Crystal  Space group  Case  Functional  Remark  Result  measured
Al<sub>4</sub>GaCu<sub>7</sub>  P-1, No. 2  neutral aluminum vacancy (V<sub>Al</sub>) (next to 3 Al, 8 Cu and 1 Ga), 24-atom host supercell  DFT (r2SCAN)  -  average outward displacement of the defect's nearest neighbors -0.037 Å; maximum change in position of a host atom 0.258 Å  -
NiCoFe(001) surface  Pnma, No. 62  11.2 Å thick  DFT (r2SCAN)  -  density of states within about 0.2 eV of the Fermi energy 0.566 states/eV per atom  -
GeSiO<sub>4</sub>  I4<sub>1</sub>md, No. 109  neutral hydrogen in an interstitial position (H<sub>i</sub>), 48-atom cell, chemical potentials of the pure elements  DFT-PBEsol  doubtful: the cell isn't fully relaxed  formation enthalpy 2.69 eV  -
Ni2PtF8  C2/m  (001) surface, 12.5 Å film  DFT (r2SCAN)  not the ground state  calculated bandgap energy 1.83 eV  -
Pb<sub>2</sub>SnSi<sub>3</sub>C<sub>4</sub>Ge<sub>2</sub>  P1, No. 1  -  PET-OMat-S (machine-learned potential)  -  compression modulus 84 GPa  -
HgMgSeTe  Pmm2, No. 25  -  hybrid DFT (HSE06)  -  calculated largest gap near E<sub>F</sub> 1.196 eV; calculated HOMO-LUMO energy gap ΔE<sub>HL</sub> 1.196 eV  -
Ir3Al4  R-3m  (0001) surface, 13.5 Å film  hybrid DFT (HSE06)  doubtful: it includes the strain energy of another functional's geometry  surface energy 1.70 J/m^2  -
Cd<sub>4</sub>Mg<sub>2</sub>S<sub>4</sub>TeSe  Cm, No. 8  -  B1WC  -  calculated bandgap energy 1.34 eV  -
Ru<sub>2</sub>TiGe  -  thin (110)-oriented layer, thickness of about 8 Å, with substitution of the outermost Ge by Si  WC  -  calculated bandgap energy 0.00 eV  -
Ti4CuGaN2  P-6m2  (11-20) surface, 4.4 Å film  hybrid DFT (HSE06)  -  E<sub>vac</sub> − E<sub>F</sub> 3.42 eV  -
HgZnSeTe  Pmn21  -  hybrid DFT (HSE06)  -  calculated minimum direct band gap 0.550 eV  -
HgK<sub>2</sub>Te<sub>2</sub>  Ibam, No. 72  bismuth on the tellurium site (Bi<sub>Te</sub>), substituted fraction x = 1/12  DFT-PBEsol  doubtful  calculated largest gap near E<sub>F</sub> 0.636 eV  -
Co5Si3  P63/mcm  neutral Si vacancy, 32-atom cell, Co-rich  SevenNet-l3i5 (machine-learned potential)  -  formation enthalpy 1.30 eV  -
MnCsAs  P4/nmm, No. 129  -  DFT-PBEsol  doubtful: the cell's symmetry or starting geometry may have kept it from a lower structure  a-axis lattice constant 4.091 Å; unit cell dimension c 12.44 Å  -
Ga8Te3Se5  P3m1  -  DFT (LDA)  doubtful: it includes the strain energy of another functional's geometry  enthalpy of formation -0.43 eV per atom  -
Cr3Si-type triniobium aluminide  -  -  rSCAN  -  enthalpy of formation -0.23 eV per atom  formation enthalpy = -77 kJ/mol, or -0.2 eV/atom (powder, 298 K, Knudsen effusion vapour pressure)
Ir<sub>4</sub>FeY<sub>2</sub>P<sub>3</sub>  P-4m2, No. 115  -  HSE12  -  density of states within about 0.4 eV of the Fermi energy 0.194 states/eV per atom; spin polarization near the Fermi level -9.72 %; largest atomic spin magnetic moment 3.224 Bohr magnetons  -
Ca2Al3Si4  P21  La substituting for Ca (site 1 of 2), 1 in 8  hybrid DFT (HSE06)  -  energy of substitution -0.82 eV  -
GeSi3C  R-3m  -  hybrid DFT (HSE06)  -  calculated bandgap energy 0.00 eV  -
AlAs (aluminum arsenide)  P4<sub>2</sub>/mnm, No. 136  selenium on the arsenic site (Se<sub>As</sub>), substituted fraction x = 1/16  SOGGA  -  energy of substitution 0.35 eV  -
MoTiSiC<sub>3</sub>  P3m1, No. 156  neutral titanium vacancy (V<sub>Ti</sub>) (site 2 of 2), 48-atom cell, chemical potentials of the pure elements  DFT (LDA)  doubtful: it includes the strain energy of another functional's geometry  formation enthalpy 5.80 eV  -
chromium gallium carbide MAX phase  P6<sub>3</sub>/mmc, No. 194  arsenic on the gallium site (As<sub>Ga</sub>), substituted fraction x = 1/8  DFT (r2SCAN)  -  density of states within about 0.4 eV of the Fermi energy 0.566 states/eV per atom; spin polarization near the Fermi level 16.97 %; net magnetic moment of the simulation cell (spin only) 21.13 Bohr magnetons; largest atomic spin magnetic moment 2.019 Bohr magnetons  -
beta-molybdenum digermanide  -  manganese on the molybdenum site (Mn<sub>Mo</sub>), substituted fraction x = 1/9  DFT (LDA)  doubtful: it includes the strain energy of another functional's geometry  energy of substitution 1.23 eV  -
Cu<sub>7</sub>Pd<sub>3</sub>(100) surface  C2/m, No. 12  19.3 Å thick  HISS  doubtful  E<sub>vac</sub> − E<sub>F</sub> 4.25 eV  -